{"compound": "TiNb3O8", "space_group": "#71", "system": "under 8 GPa pressure", "method": "DFT (r2SCAN)", "volume [Å³ per atom]": 11.1}
{"compound": "cubic LaTiO3", "space_group": "#221", "system": "under 4 GPa pressure", "method": "DFT (PBEsol)", "volume [Å³ per atom]": 11.7, "lab value": "LaTiO3 (Pm-3m) at ambient pressure: volume = 12.05 Å³/atom (diffraction)"}
{"compound": "AuNi2Sn", "space_group": "P-6m2", "method": "SevenNet-l3i5 (machine-learned potential)", "volume [Å³ per atom]": 16.9}
{"compound": "Ga2AlP3", "space_group": "#156", "system": "uniaxial strain ∥ [0001]: -2%", "method": "GFN1-xTB (tight binding)", "volume [Å³ per atom]": 21.9}
{"compound": "orthorhombic PdS2", "space_group": "Pbca", "method": "optB88-vdW", "volume [Å³ per atom]": 19.1, "lab value": "volume = 18.99 Å³/atom (diffraction)"}
{"compound": "SnSiO4", "space_group": "#65", "method": "PBEsol+U", "volume [Å³ per atom]": 9.9}
{"compound": "KCu4Se3", "space_group": "#123", "method": "DFT (r2SCAN)", "volume [Å³ per atom]": 19.4}
{"compound": "face-centered cubic Pd", "method": "DFT (r2SCAN)", "volume [Å³ per atom]": 15.0, "lab value": "volume = 14.71 Å³/atom (diffraction)"}